Within HSE06 hybrid DFT, M'-O₄TaY (P2/c, #13) is found to have a computed least direct gap of 6.12 eV. In experiments on O4TaY (C2/c), the band gap is 5.0 eV (transmittance). Within HSE06 hybrid DFT, orthorhombic Ag₂GeS₂Te (Imm2, #44) is found to have a computed least direct gap of 0.97 eV.